DFT results

Within Stillinger-Weber (force field), cubic zinc selenide (uniaxial strain ∥ [110]: +0.75%) is found to have an atomic volume of 22.8 Å3/atom. Experiment gives unstrained ZnSe (F-43m) a volume of 22.55 Å³/atom (diffraction).